Calculated properties

Calculations on RbCuAlF6 in P312 with SevenNet-l3i5 (machine-learned potential) (remark: without LO-TO splitting) yield a highest zone-center phonon frequency of 538 cm⁻¹.

Calculations on Hf3Ru4Sb in R-3m with SevenNet-0 (machine-learned potential) (remark: without LO-TO splitting) yield a highest zone-center phonon frequency of 160 cm⁻¹.

Calculations on Fe2Mn in Cmcm with PET-OMat-S (machine-learned potential) (remark: without LO-TO splitting) yield a highest zone-center phonon frequency of 262 cm⁻¹.

With rVV10, we obtain for COS in R3m (at 1 GPa) (remark: without LO-TO splitting) a highest zone-center phonon frequency of 1960 cm⁻¹. When COS (R3m) is measured, the highest zone-centre phonon is 2004 cm⁻¹ (film, 65 K, infrared transmission at normal incidence).